Simulation summary

According to DFT (r2SCAN), Li₄BaCu₃F₁₂ (space group Im-3) has a calculated smallest direct band-gap energy Eg,dir of 2.38 eV.
At the DFT (r2SCAN) level, VNi₄Cu₃ (space group I4/mmm) shows a mean imaginary dielectric constant ε₂ due to interband transitions at wavelengths of 800 to 2500 nm of 64.
At the DFT (r2SCAN) level, RaTiF₆ (space group R-3m) shows a calculated direct gap Eg,dir with spin-orbit coupling included of 5.22 eV.
According to r2SCAN+rVV10, NaLa2USe6 (space group R3) has a total magnetic moment per atom of 0.0 μB per atom.
At the r2SCAN+rVV10 level, TlIrBr₆ (space group C2/m) shows a me* (DOS) of 2.9 m0, a NC (300 K) of 1.3e+20 cm^-3, an energy distance from the lowest conduction band to the next of 1.10 eV, a hole effective mass mh* of 1.7 m0, a valence-band density-of-states effective mass of 2.2 m0 and a valence band effective density of states Nv at 300 K of 8.2e+19 cm^-3.
At the DFT (r2SCAN) level, YMgCu₂ (space group Amm2) shows an interband ε2 at 0.5 eV of 75, an interband ε2 at 0.75 eV of 44, an interband ε2 at 1 eV of 29, an interband ε2 at 1.25 eV of 28, an interband ε2 at 1.5 eV of 27 and an interband ε2 at 2 eV of 12.
At the r2SCAN+U+rVV10 level, VOBrCl (space group C2) shows a heat of formation of -1.6 eV/atom.
When Tl3SbS3 (R3m) is measured, the hole mass is 0.88 m_e (heavy holes, 10 K, from exciton line shapes in wavelength-modulated reflection). According to r2SCAN+rVV10, Tl₃SbS₃ (space group R3m) has a me* (DOS) of 2.0 m0, a NC (300 K) of 6.8e+19 cm^-3, an energy distance from the lowest conduction band to the next of 0.29 eV, a hole effective mass mh* of 0.72 m0, a valence-band density-of-states effective mass of 1.3 m0 and a valence band effective density of states Nv at 300 K of 3.7e+19 cm^-3.
At the DFT (r2SCAN) level, Y₂CrAuC (space group P4/mmm) shows a heat of formation of -0.5 eV/atom.
At the r2SCAN+rVV10 level, Zr4TiTe8 (space group R-3m) shows a highest spin moment in any atom-centred sphere of 1.20 Bohr magnetons.
At the DFT (r2SCAN) level, LaY₂ZrN₄ (space group P2/m) shows an elastic constant C44 of 124 GPa, an elastic constant C55 of 116 GPa, an elastic constant C66 of 116 GPa, an elastic constant C15 of -7.6 GPa, an elastic constant C25 of 5.9 GPa and an elastic constant C35 of -1.7 GPa.
According to DFT (r2SCAN), Ti6Nb5Au (space group Immm) has a heat of formation of 0.0 eV/atom.
According to r2SCAN+rVV10, La₆P₂NS₃ (space group C2/m) has an interband ε2 at 3 eV of 5.0 and an interband ε2 at 5 eV of 7.0.
According to DFT (r2SCAN), YScCoRu (space group F-43m) has a mean atomic volume of 18 A^3/atom.
According to r2SCAN+rVV10, C₆H₆IN (space group P3₂) has a zz component of the N electric-field-gradient tensor in its principal axis system of -8.23 ×10²¹ V/m², an EFG asymmetry (N) of 0.31, an absolute value of eQV_zz/h at the nitrogen nucleus of 4.07 MHz, a highest-frequency N NQR line of 3.36 MHz, a zz component of the I electric-field-gradient tensor in its principal axis system of 103 ×10²¹ V/m² and an EFG asymmetry (I) of 0.03.
At the r2SCAN+rVV10 level, Na2Pb3NpS6 (space group C2/m) shows a valence-band hole effective mass at an angle of 6° to the reciprocal axis c* of 0.84 m0, a mh at 6° to [100] of 1.6 m0 and a b-axis hole mass mh,b of 2.7 m0.
At the DFT (r2SCAN) level, AgRhF6 (space group P-1) shows a mh* at 17° from [101] of 1.3 m0, a hole effective mass at 21° from the normal to the ac plane of 3.9 m0 and a mh* at 17° from [10−1] of 5.7 m0.
At the DFT (r2SCAN) level, Pt₂MnAl (space group P4/mmm) shows a heat of formation of -0.9 eV/atom.
At the r2SCAN+rVV10 level, C40H26Br2 (space group C2) shows a b-axis electron effective mass of 2.2 m0 and a me*[100] of 8.8 m0.
According to r2SCAN+rVV10 shifted to the HSE06 gap, C₁₀H₁₀Cl₅FeN₂ (space group Ama2) has a direct-transition absorption onset at α = 1 × 10⁴ cm⁻¹ of 2.99 eV, a calculated onset–gap separation (E_onset − E_gap) of 0.04 eV, a direct-transition absorption onset at α = 10 × 10⁴ cm⁻¹ of 3.64 eV, a 589 nm absorption coefficient due to k-conserving transitions of 0.00 per μm and an ideal solar conversion efficiency of a 0.5 micron thick PV cell without phonon-assisted absorption of 3.6 %.
At the r2SCAN+U level, MgCoSi₂O₆ (space group C2/c) shows a hole eff. mass (c direction) of 4.5 m0 and a b-axis hole mass mh,b of 48 m0.
According to hybrid DFT (HSE06), K₄B₁₀O₁₅(OH)₄ (space group C2/c) has a calculated smallest direct band-gap energy Eg,dir of 7.01 eV and a calculated band gap with SOC of 7.01 eV.
According to DFT (r2SCAN), Ti₂Rh₅Ga (space group Pbam) has a minimum Rh–Ga interatomic distance of 2.53 Å and a minimum Ti–Rh interatomic distance of 2.63 Å.
According to r2SCAN+rVV10, KEuGeS₄ (space group P2₁) has an unscreened intraband plasma energy of 0.63 eV, a smallest principal Drude plasma energy ħω_p of 0.27 eV, a lowest volume plasmon energy Ep of 15.61 eV, an absorptance averaged over the solar spectrum in the opaque limit of 85 %, a luminous transmittance of a 10 nm thick film of 92 % and a bandwidth of hyperbolic dispersion of 0.00 eV.